Calculated properties

[r²SCAN] Ni3GeSi2 (Pm, no. 6), uniaxially strained by -1% along [001]: largest Ni–ligand distance in the first coordination shell = 2.749 Å, average transverse strain = 0.401 %
[GGA-PBEsol] HfZrO4 (Cmmm), +0.8% uniaxial strain along [001]: static ε_r = 31.3; vs experiment: Hf0.5Zr0.5O2 (orthorhombic Pca2_1 (ferroelectric), Pca21): static permittivity 32 (film, 10 nm, 300 K, capacitance-electric field measurement)
[GGA-PBE] GaScO3 (R3c): atomic volume = 11.0 A^3/atom
[PBE+U] KBa3V4O12 (Pmmm, no. 47): cell parameter a = 5.631 Å, unit cell dimension b = 5.638 Å, unit-cell edge length c = 7.839 Å
[GGA-PBEsol] Li2PtIn (F-43m, no. 216): average DOS within approximately ±0.2 eV of the Fermi level = 0.364 states/eV per atom, mean carrier speed at the Fermi energy = 8.562 10⁵ m/s
[GGA-PBEsol] B12GeC2 (Cm, no. 8), uniaxially strained by -1.2% along [001]: strain energy = 1.810 meV per atom, uniaxial stress (tension positive) = -5.695 GPa
[HSE06@PBE] ordered AlP0.5Sb0.5 (P-4m2, no. 115), +3.6% shear deformation between [110] and [001]: theoretical minimum direct energy gap = 1.165 eV
[DFT-LDA] ordered Ga0.5Al0.5P (F-43m, no. 216) (remark: doubtful: it includes the strain energy of another functional's geometry): formation energy = -0.49 eV per atom
[GGA-PBE] body-centered cubic lead (remark: doubtful: the cell is unstable against strain in DFT): second-order elastic constant C11 = 25.70 GPa, second-order elastic constant C12 = 47.10 GPa, second-order elastic constant C44 = 17.59 GPa
[GGA-PBEsol] YBi2O4Cl (P4/mmm, no. 123), (110) plane strained biaxially by +0.75%: atomic volume = 16.5 A^3/atom; vs experiment: unstrained YBi2O4Cl (P4/mmm): volume 16.46 Å³/atom (diffraction)
[SevenNet-l3i5+D3(BJ) (machine-learned potential)] In5GaSe5S (P3m1, no. 156): atomic volume = 28.3 A^3/atom
[MACE-MPA-0 (machine-learned potential)] InAu7O4 (C2/m, no. 12) (remark: doubtful: it relaxed to a cell whose proportions differ from the given one's by over 8%; without LO-TO splitting): maximum zone-center phonon frequency (no LO-TO splitting) = 499 1/cm
[GGA-PBEsol] ordered Ba0.5Ca0.5TiO3 (I-42m, no. 121), with the lattice vectors of SrCaTi2O6: average distance from each atom to its closest neighbor = 2.060 Å, average nearest-neighbor distance at the 12-coordinate Ba site = 2.733 Å
[PBEsol+D3] MgCd2Zn3O6 (C222, no. 21), (010) plane strained biaxially by -1%: average electron effective mass = 0.12 m0
[DFT-LDA] Cd2AsBr (R-3m, no. 166): theoretical band gap = 0.00 eV
[HSE] Ba2TiPbO6 (Amm2), -1.5% uniaxial strain along [100]: theoretical minimum direct energy gap = 2.784 eV
[GGA-PBEsol] LiPSe2 (Cc): average nearest-neighbor distance at the 3-coordinate P site = 2.325 Å
[PET-OMAD-S (machine-learned potential)] Cs3BrI2 (C2/m): G_Hill = 7.63 GPa, Young's modulus E in the Hill approximation = 19.13 GPa
[PET-MAD-S 1.6 (machine-learned potential)] YGe3 (Cmcm, no. 63), (001) plane strained biaxially by -2%: atomic volume = 20.1 A^3/atom
[GGA-PBEsol] In3GaAl2N6 (P3m1): harmonic average of the effective mass of holes over crystal directions = 0.324 m0
[r²SCAN] Ag2BaSnS4 (C2/m, no. 12): average nearest-neighbor distance at the 6-coordinate Ba site = 3.128 Å
[GGA-PBE] Ta (tantalum) (Im-3m, no. 229): K_0 = 197 GPa; vs experiment: bulk modulus 200 GPa (298 K, isothermal)
[GGA-PBE] PbHg4S5 (Imm2, no. 44), (100) plane strained biaxially by +2%: largest S–ligand distance in the first coordination shell = 2.944 Å, ε_⊥ (normal to the (100) plane) = -1.986 %
[WC] ordered W0.5Mo0.5O3 (P2_1/m, no. 11): theoretical band gap = 0.93 eV